Q: What does optB88-vdW give for Cu6SnSi in Pmm2?
A: The V/N is 14 A^3/atom.

Task: estimate the PBE result for Y2TaNbO8 in No. 5 (under uniaxial strain of +3% in the [010] direction).
Answer: V/N 13 A^3/atom

Q: What does GFN1-xTB (tight binding) give for 4H-SiC in No. 186 ((0001) biaxial strain, ε = +2.4%)?
A: The V/N is 12 A^3/atom.
In experiments on unstrained SiC (R3m), the volume is 10.35 Å³/atom (diffraction).

Task: estimate the PBEsol result for TiGeSiO6 in No. 3 (under uniaxial strain of -1.2% in the [001] direction).
Answer: V/N 17 A^3/atom

Task: estimate the PBEsol result for osbornite (TiN).
Answer: V/N 9 A^3/atom
Experiment gives it a volume of 9.51 Å³/atom (diffraction).

Q: What does PBEsol give for TiWO5 in No. 107?
A: The V/N is 17 A^3/atom.

Task: estimate the SevenNet-l3i5 (machine-learned potential) result for BaAg2S2 in No. 164.
Answer: V/N 25 A^3/atom
Experiment gives it a volume of 23.97 Å³/atom (diffraction).

Q: What does rVV10 give for Heusler LiAg2In in Fm-3m?
A: The V/N is 19 A^3/atom.
When it is measured, the volume is 17.72 Å³/atom (diffraction).

Task: estimate the MACE-MPA-0 (machine-learned potential) result for Sr2FeNiO6 in No. 123.
Answer: V/N 12 A^3/atom

Task: estimate the rev-vdW-DF2 result for Ge2SbAsTe5 in No. 156 ((0001) biaxial strain, ε = +1.5%).
Answer: V/N 29 A^3/atom

Task: estimate the PBEsol result for Cu2InAlO4 in No. 164 ((10-10) biaxial strain, ε = +3%).
Answer: V/N 12 A^3/atom

Q: What does MACE-MPA-0 (machine-learned potential) give for Al3P2As in No. 156 ((0001) biaxial strain, ε = -2.4%)?
A: The V/N is 21 A^3/atom.

Q: What does PET-OMat-S (machine-learned potential) give for La3FeAl2O9 in P4/mmm (+2% uniaxial strain along [001])?
A: The V/N is 11 A^3/atom.

Q: What does PBE give for HfZr2CN2 in I4mm?
A: The V/N is 12 A^3/atom.

Q: What does optB88-vdW give for KNbO3 in Amm2?
A: The V/N is 13 A^3/atom.
In experiments on it, the volume is 12.94 Å³/atom (diffraction).

Q: What does PBE give for NbRuCoNi in No. 47?
A: The V/N is 13 A^3/atom.